Calculated properties

Compound; Space group; Case; measured; Functional; Remark; Result
Ba2TiNbO6; P4/mmm, #123; Ba-site La, 1 of 6 replaced; -; PBE; -; substitution energy -0.43 eV
MoSeS; Pm; -; -; PBE+D3(BJ); -; average volume per atom 18.6 Å^3/atom
Al2PN; -; atomically thin sheet; -; PBEsol; -; ionization potential (IP) 4.62 eV
wurtzite ZnO; P63mc; -; band gap = 3.4 eV (wurtzite, 300 K); PBEsol; -; theoretical direct gap Eg,dir 0.942 eV
B20 manganese monosilicide; -; (001) face, 8.9 Å thick film; -; WC; doubtful: it includes the strain energy of another functional's geometry; γ_surf 2.46 J m-2
CsLaS2; R-3m, #166; neutral S vacancy defect, +2% biaxial epitaxial strain on (0001) (ordered-phase indexing), 28-atom simulation cell, elemental phases as reference; -; r²SCAN; doubtful: it includes the strain energy of another functional's geometry; formation energy E_f 5.13 eV
L12 PdCu3; -; (111) face, 8.4 Å thick film; -; PBE; -; WF 4.82 eV
Fe2CoAu; Pmmm, #47; -; -; PBEsol; -; "DOS near EF (about ±0.2 eV) 0.744 states/eV per atom; average Fermi velocity 3.249 10⁵ m/s; spin polarization near EF -53.48 %; largest atomic spin magnetic moment 2.613 μ_B"
Ga2TeSe; P3m1; sheet, 3 layers; GaTe0.5Se0.5 (alloy, monoclinic, C2/m): band gap = 1.8 eV (nanostructure, photoluminescence); HSE06@PBE; -; theoretical bandgap 1.36 eV
vacancy-ordered double perovskite cesium tin(IV) chloride; -; (110) face, 11.0 Å thick film; -; PBEsol; -; ionization potential (IP) 7.13 eV
YInP2; R-3m, #166; -; -; PBE; -; theoretical bandgap 0.00 eV
ordered Mg0.5Zn0.5Cl2; P2/m, #10; neutral Cl vacancy defect (next to 1 Mg and 2 Zn), 24-atom cell, chemical potentials of the pure elements; -; PET-OMat-S+D3(BJ) (machine-learned potential); -; formation energy E_f 4.18 eV
Si7Ge; P-43m; -; -; GFN1-xTB (tight binding); -; average volume per atom 22.3 Å^3/atom
MgZn5O6; R3, #146; neutral Zn vacancy defect (site 2 of 3), 24 atoms/cell; -; r²SCAN; -; "cell spin magnetic moment 1.988 μ_B; largest atomic spin magnetic moment 0.327 μ_B"
NiS (nickel monosulfide); P4_2/mmc, #131; neutral interstitial H, 32-site supercell, μ_S at the S-rich limit; -; LAK; doubtful: it includes the strain energy of another functional's geometry; formation energy E_f 0.73 eV
ordered InSe0.625S0.375; Cm, #8; -; -; PBE+D3(BJ); -; formation energy per atom -0.53 eV/atom
Ti3Sn2Sb2; C2/m; (001) surface, 10.7 Å film; -; PBE; -; DOS near EF (about ±0.2 eV) 0.887 states/eV per atom
VMnB2; Amm2; (010) surface, 6.0 Å film; -; PBEsol; -; "mean NN distance 1.935 Å; extent of the slab's atomic coordinates along the surface normal 4.373 Å; minimum nearest-neighbour distance 1.711 Å"
clinopyroxene MgGeO3; C2/c; (001) surface, 5.1 Å film; -; PBE+D3(BJ); -; ionization potential (IP) 6.43 eV
WIrO4; Cmmm, #65; neutral interstitial H, 24-atom cell, chemical potentials of the pure elements; -; TPSS; doubtful: it includes the strain energy of another functional's geometry; formation energy E_f 0.96 eV
α-gallium(III) oxide; -; (0001) face, 9.1 Å thick film; bulk Ga2O3 (α (corundum), R-3c): smallest direct gap = 5.3 eV; PBE+D3; -; theoretical direct gap Eg,dir 2.659 eV
IrCuAl2; P4/mmm, #123; (110) face, 6.3 Å thick film; -; PBE; doubtful: it includes the strain energy of another functional's geometry; γ_surf 1.53 J m-2
ZrPtS4; Imma; -; -; PBE; -; bulk modulus B 37 GPa
CaAgP; P-62m, #189; -; a = 7.043, c = 4.161 Å (hexagonal ordered-Fe2P type, 300 K, powder XRD); PBEsol; -; "mass per unit volume 5.171 g/cc; mean NN distance 2.721 Å; cell length a 6.926 Å; unit cell dimension c 4.149 Å; average distance between P and its 9 nearest neighbours 2.814 Å"
GeP (germanium phosphide); C2/m, #12; -; formation enthalpy = -0.11 eV/atom (298.15 K); PBEsol+D3(BJ); doubtful: it includes the strain energy of another functional's geometry; formation energy per atom -0.01 eV/atom
ordered PbTe0.5S0.5; R-3m, #166; (11-20) face, 4.4 Å thick film; -; LDA; -; ionization potential (IP) 5.00 eV
SnSi3Ge4; P-43m; -; -; PBE; -; "theoretical largest energy gap near the Fermi level 0.253 eV; theoretical HOMO-LUMO energy gap ΔEHL 0.253 eV"
Sc2TiSiO7; Cm, #8; -; -; PBE; -; static dielectric constant κ 12.7
PdNiSi4; R-3m, #166; (11-20) face, 3.9 Å thick film; -; r²SCAN; doubtful: it includes the strain energy of another functional's geometry; γ_surf 1.11 J m-2
MoSeTe; P63mc; -; -; LDA; -; formation energy per atom -0.51 eV/atom
Cd4ZnSeS4; Cm; -; -; PBEsol; -; "average distance between S and its 4 nearest neighbours 2.477 Å; average distance between Se and its 4 nearest neighbours 2.608 Å"
Ru2Ni2Cu; C2/m, #12; (001) face, 5.4 Å thick film; -; PBE; doubtful: it includes the strain energy of another functional's geometry; γ_surf 3.14 J m-2